Calculated properties

We ran r2SCAN, of the electrons alone, at long wavelengths on Ba3K3AsP2 (space group P-62m) and found that its optical anisotropy Δn is 0.034 and its refractive index is 2.664.
We ran HSE06, of the electrons alone, at long wavelengths on In2Ba3O5F2 (space group I4/mmm) and found that its optical anisotropy Δn is 0.079 and its refractive index is 1.839.
When magnesium chlorite (space group P-1) is calculated with r2SCAN, of the electrons alone, the optical anisotropy Δn is 0.309 and the refractive index is 1.711.
When mercury(II) metavanadate (space group C2/m) is calculated with r2SCAN, of the electrons alone, the optical anisotropy Δn is 0.191 and the refractive index is 2.391.
We ran r2SCAN, of the electrons alone, at long wavelengths on RbBe2F5 (space group P321) and found that its optical anisotropy Δn is 0.010 and its refractive index is 1.362. In the lab, RbBe2F5 (phase not stated) shows a refractive index of 1.332 (mean index).
We ran r2SCAN, of the electrons alone, at long wavelengths on CaSr3Li4As4 (space group P63mc) and found that its optical anisotropy Δn is 0.258 and its refractive index is 2.772.
When Th2SrBaN4 (space group R-3m) is calculated with r2SCAN, of the electrons alone, at long wavelengths, the optical anisotropy Δn is 0.209 and the refractive index is 2.770.
We ran r2SCAN, of the electrons alone, at long wavelengths on stillwellite-type strontium borophosphate and found that its optical anisotropy Δn is 0.019 and its refractive index is 1.653.
When NaOCN (space group R3m) is calculated with HSE06, of the electrons alone, at long wavelengths, the optical anisotropy Δn is 0.241 and the refractive index is 1.442. As measured, it has a refractive index of 1.389 (F5_1 type, at 589 nm, in the basal plane).
When orthorhombic lanthanum gallate (space group Pnma) is calculated with HSE06, of the electrons alone, at long wavelengths, the optical anisotropy Δn is 0.029 and the refractive index is 2.086.
We ran r2SCAN, of the electrons alone, at long wavelengths on AuKSe (space group Cmcm) and found that its optical anisotropy Δn is 0.529.
When SnP2S6 (space group Fdd2) is calculated with r2SCAN, of the electrons alone, at long wavelengths, the optical anisotropy Δn is 0.404 and the refractive index is 2.208.
We ran r2SCAN, of the electrons alone on Li4SeBr2 (space group R3m) and found that its optical anisotropy Δn is 0.005 and its refractive index is 1.812.
We ran r2SCAN, of the electrons alone, at long wavelengths on Hf(CN2)2 (space group Pnnm) and found that its optical anisotropy Δn is 0.615 and its refractive index is 2.108.
We ran r2SCAN, of the electrons alone on Ba3AsN (space group P63/mmc) and found that its optical anisotropy Δn is 0.122 and its refractive index is 2.995.
When lead(II) oxide (space group Pbcm) is calculated with HSE06, of the electrons alone, at long wavelengths, the optical anisotropy Δn is 0.217 and the refractive index is 2.219. In the lab, it shows a size of the birefringence of 0.2 (massicot, at 671 nm, greatest minus least index, Li light) and a refractive index of 2.61 (mineral optics).